{"formula": "HfTa2C", "sg": "Cmmm, orthorhombic", "case": "uniaxial ε_[100] = +3%, ε⊥ = 0", "xc": "r2SCAN", "density of states N(E) averaged over approximately EF ± 0.2 eV [states/eV per atom]": 0.496, "average band velocity magnitude at EF [10⁵ m/s]": 4.590, "strain-induced change in total energy [meV atom⁻¹]": 15.00, "uniaxial tensile stress (negative in compression) [GPa]": 9.714}
{"formula": "Y4SiGeTe2", "sg": "Imma", "case": "Imma order with 62% unlike pairs", "xc": "r2SCAN", "density of states N(E) averaged over approximately EF ± 0.4 eV [states/eV per atom]": 0.246, "configurational energy (P2/m ordering taken as zero) [meV atom⁻¹]": 55.05}
{"formula": "InGa2BP4", "sg": "Amm2, orthorhombic", "xc": "PBEsol", "average volume per atom [Å3/atom]": 19.1}
{"formula": "Ni2CuAl4", "sg": "R-3m, rhombohedral", "xc": "vdW-DF", "density of states N(E) averaged over approximately EF ± 0.2 eV [states/eV per atom]": 0.343}
{"formula": "TiPd2", "sg": "I4/mmm, tetragonal", "case": "uniaxial strain ε = -3% along [100]", "xc": "MS2", "density of states N(E) averaged over approximately EF ± 0.2 eV [states/eV per atom]": 0.571, "average band velocity magnitude at EF [10⁵ m/s]": 3.747}
{"formula": "Pb3Si3N8", "sg": "P-6, hexagonal", "case": "(0001) biaxial strain, ε = +1.6%", "xc": "r2SCAN", "theoretical band gap [eV]": 0.21}
{"formula": "Sn2PtS6", "sg": "P-3m1, trigonal", "xc": "r2SCAN+rVV10", "hole effective mass mh* harmonically averaged over directions [m_0]": 2.349}
{"formula": "Pd8CuAgIn6", "sg": "I4/mmm, tetragonal", "xc": "SevenNet-l3i5 (machine-learned potential)", "remark": "without LO-TO splitting", "maximum zone-center phonon frequency (no LO-TO splitting) [cm^-1]": 174}
{"formula": "CeSF", "sg": "P4/nmm", "xc": "LDA", "remark": "doubtful: it includes the strain energy of another functional's geometry", "formation energy [eV/atom]": -3.08}
{"formula": "WMo2S3Se3", "sg": "Cm, monoclinic", "xc": "GFN1-xTB (tight binding)", "remark": "doubtful: it relaxed to a cell whose proportions differ from the given one's by over 8%", "hole effective mass mh* harmonically averaged over directions [m_0]": 0.989}
{"formula": "MgGeO3", "sg": "P21/m, monoclinic", "case": "uniaxial strain ε = +3% along [010]", "measured": "unstrained MgGeO3 (Pbca): optical gap 5.68 eV (polycrystal, 295 K, diffuse reflectance)", "xc": "LDA", "theoretical band gap [eV]": 3.00}
{"formula": "LaFeSi", "sg": "P4/nmm, tetragonal", "case": "(100) biaxial strain, ε = -3%", "xc": "HSE06", "average volume per atom [Å3/atom]": 19.5}
{"formula": "ZrTe", "sg": "P63mc", "xc": "PBEsol", "formation energy [eV/atom]": -0.38}
{"formula": "CFN", "sg": "Imm2, orthorhombic", "case": "under an applied pressure of 2 GPa", "xc": "rVV10", "hole effective mass mh* harmonically averaged over directions [m_0]": 2.538}
{"formula": "D022 VPt3", "case": "uniaxial strain ε = -3% along [001]", "measured": "unstrained VPt3 (phase not stated): ordered moment 1 μB (for V, 1.7 K, atomically ordered)", "xc": "MS2", "density of states N(E) averaged over approximately EF ± 0.2 eV [states/eV per atom]": 0.863, "average band velocity magnitude at EF [10⁵ m/s]": 3.390, "spin polarization near the Fermi level [%]": 40.31, "highest spin magnetic moment among all atomic sites [μB]": 1.202}
{"formula": "Cs4CdZnSi2", "sg": "C2/m, monoclinic", "xc": "MACE-MPA-0 (machine-learned potential)", "average volume per atom [Å3/atom]": 39.4}